Computed values

r2SCAN+U gives VTiCa$_{2}$O$_{6}$ [P2$_{1}$/c] an electron band mass of 0.98 m_0.
r²SCAN predicts that Au$_{2}$Gd$_{4}$O$_{9}$ [Pbcn] has a calculated direct gap E$_{g}$^dir of 2.48 eV and a calculated SOC-corrected band gap of 2.42 eV.
r²SCAN gives RuRh6Pt5 [Immm] a mean ε2 over 800–2500 nm (interband only, no Drude term) of 81.
r²SCAN predicts that Ca4Au10In3 [Cmce] has a cell volume per atom of 20.9 Å³/atom. Experimentally, Ca4Au10In3 (Cmce) has a volume of 20.62 Å³/atom (273 K, diffraction).
r²SCAN predicts that GaIn$_{3}$La$_{2}$ [Fmmm] has a lightness in the CIE L*a*b* color space of 72, a CIELAB a* (+ red, − green) of 4, a CIE 1976 b* coordinate of -3 and a C* of 6.
r²SCAN gives PtBaGe [Pnma] an interband part of Im ε(ω) at a photon energy of 0.5 eV of 24, an interband part of Im ε(ω) at a photon energy of 0.75 eV of 27, an interband part of Im ε(ω) at a photon energy of 1 eV of 30, an interband part of Im ε(ω) at a photon energy of 1.25 eV of 34, an interband part of Im ε(ω) at a photon energy of 1.5 eV of 20 and an interband part of Im ε(ω) at a photon energy of 2 eV of 13.
r2SCAN+rVV10 shifted to the HSE06 gap predicts that Ca(OH)I·4H2O [P-1] has a refractive index at 589 nm in a direction 38° from the b axis of 1.71, a refractive index at 589 nm in a direction 53° from the b axis of 1.72 and a n(589 nm) at 30° from c of 1.74.
r2SCAN+rVV10 shifted to the HSE06 gap predicts that IrPSeS3 [C2/m] has a RI (long-wavelength limit) of 2.86, a high-frequency dielectric constant ε$_{∞}$ of 8.19, a refractive index n (λ = 589 nm) of 3.16, a long-wavelength birefringence of 0.627, a birefringence at a wavelength of 589 nm of 0.860 and a direct absorption edge (α = 1 μm⁻¹) of 2.61 eV.
r2SCAN+rVV10 predicts that PaIBr$_{3}$ [C2/m] has a principal EFG component V$_{zz}$ at the I site of -21.8 ×10²¹ V/m², an EFG asymmetry parameter η at the I site of 0.20, a size of the I NMR quadrupolar coupling C$_{Q}$ of 363 MHz and a highest nuclear quadrupole resonance frequency of iodine of 108 MHz.
r2SCAN+U predicts that Fe$_{4}$La$_{3}$CaO$_{12}$ [Pm] has an average Bader charge of Ca of 1.62 e, an average Bader charge of La of 2.16 e, an average Bader charge of Fe of 1.91 e and an average Bader charge of O of -1.31 e.
r2SCAN+rVV10 shifted to the HSE06 gap gives NaCaHgSb [F-43m] an optical absorption coefficient for vertical transitions at a wavelength of 589 nm of 92 per μm and an ideal solar cell efficiency for a 0.5 μm thick absorber with direct absorption only of 19.2 %.
r²SCAN predicts that ErCu3O2(SeO3)2Cl francisite has a bulk elastic modulus of 98 GPa.